Computed values

According to PET-OMAD-S+D3(BJ) (machine-learned potential), PbSnP2 (space group P3m1) (remark: doubtful: the cell is unstable against strain in DFT) has a single-crystal elastic constant C11 of 73.37 GPa, a single-crystal elastic constant C12 of 21.36 GPa, a single-crystal elastic constant C13 of 9.11 GPa, a single-crystal elastic constant C33 of 49.04 GPa and a single-crystal elastic constant C44 of -13.92 GPa. At the PBE+D3(BJ) level, Hf3Zr2Se10 (space group P-3m1) shows a Voigt–Reuss–Hill shear modulus of 27.00 GPa, a Hill-averaged Young's modulus of 65.04 GPa, a single-crystal elastic constant C11 of 118.1 GPa, a single-crystal elastic constant C12 of 23.15 GPa, a single-crystal elastic constant C13 of 9.01 GPa and a single-crystal elastic constant C33 of 47.39 GPa. At the DFT (PBEsol) level, Ti2Ta2Ru5Al (space group Amm2) (uniaxial ε_[001] = +2%, ε⊥ = 0) (remark: doubtful) shows a DOS near EF (about ±0.2 eV) of 0.363 states/eV per atom. According to DFT-LDA, hcp Co (space group P63/mmc) has a total magnetic moment per atom of 1.49 Bohr magnetons per atom. In experiments on it, the saturation moment per atom is 1.7 μB (bulk). At the DFT (PBEsol) level, MoP (space group P-6m2) (-2.4% uniaxial strain along [0001]) shows a DOS near EF (about ±0.2 eV) of 0.406 states/eV per atom, an average electron speed at the Fermi level of 6.080 10⁵ m/s, an energy difference ΔE with respect to the unstrained lattice of 11.02 meV atom⁻¹ and a uniaxial stress (tension positive) of -10.26 GPa. At the PET-OMAD-S+D3(BJ) (machine-learned potential) level, InGaAl4N6 (space group Cm) (under biaxial strain of -1.6% in the (100) plane) shows an energy difference ΔE with respect to the unstrained lattice of 5.875 meV atom⁻¹ and an average in-plane stress (tensile positive) of -5.381 GPa. According to rev-vdW-DF2, SnMoTe4 (space group P3m1) has a DOS near EF (about ±0.2 eV) of 0.637 states/eV per atom. According to DFT (PBE), BaSrAl8 (space group C2/m) has a length of lattice vector a of 6.413 Å, a cell parameter along the b axis of 11.31 Å, a length of lattice vector c of 6.377 Å, a ρ of 3.165 g/cc, a mean nearest-neighbour (NN) spacing of 2.838 Å and a β (conventional cell) of 90.13 °. At the DFT (PBEsol) level, ZrNbAg2 (space group Amm2) (at the lattice parameters of ZrNbCu2) shows a DOS near EF (about ±0.2 eV) of 0.910 states/eV per atom and an average electron speed at the Fermi level of 2.238 10⁵ m/s. According to PET-OMAD-S (machine-learned potential), Ni2AlAs (space group Pmn21) (under biaxial strain of +1.6% in the (001) plane) has an atomic volume of 13.1 Å3/atom. At the MACE-MPA-0 (machine-learned potential) level, W3MnCo4P4 (space group Pm) (under biaxial strain of +0.8% in the (010) plane) shows an atomic volume of 11.8 Å3/atom. At the DFT (PBE) level, Ba2Ti2N3F3 (space group Cm) (under biaxial strain of +0.8% in the (010) plane) shows a length of lattice vector a of 5.849 Å, a cell parameter along the b axis of 5.795 Å, a length of lattice vector c of 9.037 Å, a ρ of 5.090 g/cc, a mean nearest-neighbour (NN) spacing of 2.113 Å and a smallest first-neighbour distance of fluorine of 2.075 Å. At the DFT-LDA level, Ge3BrI5 (space group P3m1) shows a K0 of 20 GPa. At the PET-OMAD-S+D3(BJ) (machine-learned potential) level, Y2ScAlN4 (space group Cm) shows a K0 of 180 GPa. According to HSE06 hybrid DFT, AlBN2 (space group P-3m1) has a calculated lowest direct bandgap of 3.481 eV. At the HSE06 hybrid DFT level, K4Cl3Br (space group R-3m) shows a calculated lowest direct bandgap of 5.914 eV. At the EAM (force field) level, PdNi (space group P-3m1) shows a K0 of 149 GPa. At the SevenNet-l3i5 (machine-learned potential) level, InGaAsP (space group P3m1) shows a formation energy per atom of -0.29 eV/atom. According to r2SCAN meta-GGA, cubic BaZrO3 (space group Pm-3m) (on the lattice of PbZrO3) has a calculated band gap of 3.81 eV. Experimentally, unstrained BaZrO3 (perovskite, Pm-3m) has a band gap of 5.0 eV (powder, optical spectroscopy). According to PET-MAD-S 1.6 (machine-learned potential), cubic perovskite RbMgF3 (space group Pm-3m) has a formation energy per atom of -3.57 eV/atom. According to r2SCAN meta-GGA, Ge3Si3N8 (space group Pm) (+1.6% biaxial strain in the (001) plane) has a longest Ge bond length in the first coordination shell of 1.852 Å and a relative change in the (001) interplanar spacing of -1.224 %. At the MACE-MPA-0 (machine-learned potential) level, Ba2BiNbO6 (space group Amm2) shows a lowest Γ-point phonon frequency excluding acoustic modes (imaginary reported as negative) of 20.45 1/cm. At the PBE+D3 level, Cd4S3Se (space group P3m1) shows a conduction-band effective mass of 0.11 m_e. At the DFT-LDA level, YSeH (space group P-6m2) shows a conduction-band effective mass of 0.26 m_e. According to DFT (PBEsol), Pb2ZrTiO6 (space group P4/mmm) has an atomic volume of 13.1 Å3/atom. At the MACE-MPA-0 (machine-learned potential) level, Ga6PNAs3Sb (space group Cm) (-0.5% biaxial strain in the (010) plane) shows an energy difference ΔE with respect to the unstrained lattice of 0.412 meV atom⁻¹ and an average in-plane stress (tensile positive) of -0.621 GPa. At the r2SCAN meta-GGA level, BaSrHfTiO6 (space group Pmmm) shows an atomic volume of 13.3 Å3/atom. At the DFT (PBEsol) level, BaSiO3 (space group Amm2) shows a formation energy per atom of -2.78 eV/atom. Measurements on BaSiO3 (P212121) find a formation enthalpy of -1623.6 kJ/mol (298 K). At the r²SCAN+rVV10 level, WHf3S4Te4 (space group P3m1) (on the lattice of WMo3S4Te4) shows a calculated band gap of 0.00 eV. According to vdW-DF-C09, BaFeCO2 (space group P4/mmm) has a formation energy per atom of -1.07 eV/atom. According to r2SCAN meta-GGA, L12 ScIr3 (space group Pm-3m) has a ν_VRH of 0.298, a polycrystalline P-wave velocity of 5.024 km/s, a transverse acoustic velocity vT in polycrystalline form of 2.694 km/s and a Debye temperature from elastic constants of 362.1 K. According to DFT (PBEsol), delta′-Ti2N (space group I41/amd) (+1.5% biaxial strain in the (001) plane, other dimensions held) has a DOS near EF (about ±0.2 eV) of 0.441 states/eV per atom, an energy difference ΔE with respect to the unstrained lattice of 8.673 meV atom⁻¹ and an average in-plane stress (tensile positive) of 7.388 GPa.